Simulation summary

ScTaFe4 [P-6m2] (no spin) was studied in PBEsol, where its cell volume per atom equals 12.5 Å³ per atom.
cubic KCaSnNbO6 [F-43m, no. 216] was studied in PBEsol, where its cell volume per atom equals 12.9 Å³ per atom.
rhombohedral RbFe11O17 [R3m, no. 160] was studied in PBE+U, where its cell volume per atom equals 13.1 Å³ per atom.
Within rVV10, monoclinic Al2B4N5P [Cm, no. 8] is found to have a cell volume per atom of 12.4 Å³ per atom.
calcite-type scandium orthoborate was studied in CHGNet 0.3.0 (machine-learned potential), where its cell volume per atom equals 10.3 Å³ per atom. Experiment gives ScBO3 (R-3c) a volume of 9.93 Å³/atom (diffraction).
Within PBE+D3(BJ), trigonal ordered GaTe0.25Se0.75 [P3m1, no. 156] is found to have a cell volume per atom of 25.9 Å³ per atom.
Within MACE-MPA-0+D3(BJ) (machine-learned potential), monoclinic Ba2SrTi3O9 [Cm, no. 8] is found to have a cell volume per atom of 12.8 Å³ per atom.
Within CHGNet 0.3.0 (machine-learned potential), tetragonal Mn3Sn [I4/mmm, no. 139] is found to have a cell volume per atom of 15.1 Å³ per atom. Experiment gives Mn3Sn (P63/mmc) a volume of 15.77 Å³/atom (diffraction).
Within PBEsol, InGa2N3 [Cmc21] (-1% uniaxial strain along [100]) is found to have a cell volume per atom of 12.5 Å³ per atom.
monoclinic Ga7AlN6Sb2 [Pm, no. 6] was studied in MACE-MPA-0 (machine-learned potential), where its cell volume per atom equals 15.6 Å³ per atom.
Within MACE-MPA-0 (machine-learned potential), tetragonal Cd3SeTe2 [I-4m2, no. 119] (biaxial ε∥ = -0.8%, (001) plane) is found to have a cell volume per atom of 34.3 Å³ per atom.
Within PBE+D3(BJ), trigonal ordered Hf0.25Zr0.75Se2 [P-3m1, no. 164] (biaxial ε∥ = +0.8%, (0001) plane) is found to have a cell volume per atom of 24.7 Å³ per atom.
zinc-blende cadmium(II) telluride [F-43m, no. 216] was studied in LDA, where its cell volume per atom equals 32.6 Å³ per atom. Experimentally, it has a volume of 34.01 Å³/atom (diffraction).
monoclinic disilver telluride was studied in PBEsol, where its cell volume per atom equals 21.8 Å³ per atom. Measurements on it find a volume of 22.61 Å³/atom (diffraction).
Within SevenNet-l3i5 (machine-learned potential), GaIn3O6 [R-3] is found to have a cell volume per atom of 13.0 Å³ per atom.
cubic PbHfO3 [Pm-3m] (at 5 GPa) was studied in PBE, where its cell volume per atom equals 13.8 Å³ per atom. Measurements on PbHfO3 (Pbam) at ambient pressure find a volume of 14.12 Å³/atom (diffraction).